MgNiGaO4 (Imma, #74), (100) biaxial strain, ε∥ = +1%, ε⊥ = 0 by r²SCAN -> net moment 0.14 μB per atom
FeSbO4 (I41md), +2.4% biaxial strain in the (001) plane, other dimensions held by GGA-PBEsol -> net moment 0.00 μB per atom
CrAu4 (I4/m, #87), parallel spins by GGA-PBEsol -> net moment 0.73 μB per atom
VMo3S7Se (P3m1) by r²SCAN -> net moment 0.08 μB per atom
CoPt2Cu3 (Pmmm), +0.5% biaxial strain in the (001) plane by LDA -> net moment 0.38 μB per atom
Nb2Co4Al3 (P-3m1, #164) by HSE -> net moment 0.69 μB per atom
Co2Se (Cmcm, #63), lattice fixed to that of Co2Te by rev-vdW-DF2 -> net moment 0.70 μB per atom
W2MnPtNi2 (P4mm, #99) by HSE -> net moment 0.00 μB per atom
Y2TiMoCSi2 (Cm, #8), Cm configuration, 33% heteroatomic pairs by HSE -> net moment 0.13 μB per atom
YMn2B6 (Immm, #71) by GGA-PBEsol -> net moment 0.13 μB per atom
copper trifluoride (C2/m, #12), shear strain of +4.5% between the [010] and [001] directions by HSE06+D3(BJ) -> net moment 0.50 μB per atom
CdCr2VO6 (R3, #146), uniaxial strain ∥ [11-20]: +3% by r²SCAN+rVV10 -> net moment 0.70 μB per atom
Zr2CrWTa4C8 (P-1), -1.5% biaxial strain in the (001) plane by r²SCAN -> net moment 0.13 μB per atom
UWB4 (Cmmm, #65), +2% biaxial strain parallel to (001) by r²SCAN (remark: doubtful) -> net moment 0.33 μB per atom
Fe2CoPdNi4 (P4/mmm, #123) by HSE -> net moment 1.47 μB per atom
CrVNbN3 (I4mm) by LDA -> net moment 0.24 μB per atom
Co4Fe3Ni (P-4m2, #115), at p = 12 GPa by r²SCAN -> net moment 1.98 μB per atom
VPt3Se6Te2 (P3m1, #156), uniaxial strain ∥ [11-20]: +2% by r²SCAN+D3(BJ) -> net moment 0.13 μB per atom
SmAg2Ge2 (I4/mmm), -2% biaxial strain in the (001) plane by PBEsol+U+SOC -> net moment 1.19 μB per atom
Sc2Ni9Ga (P4/mmm), -1.2% biaxial strain in the (001) plane by LDA -> net moment 0.06 μB per atom
Au6Mn5 (Immm, #71), at p = 16 GPa by r²SCAN -> net moment 0.38 μB per atom
Nb2MnTe4 (C2/m), spins parallel by HSE -> net moment 0.67 μB per atom
cerium monosilicide (Pnma, #62) by rMS-RPBEl -> net moment 0.48 μB per atom [measured: saturation moment per atom 0.875 μB (orthorhombic FeB-type, single crystal)]
K2Cr2B2O7 (P1) by r²SCAN -> net moment 0.46 μB per atom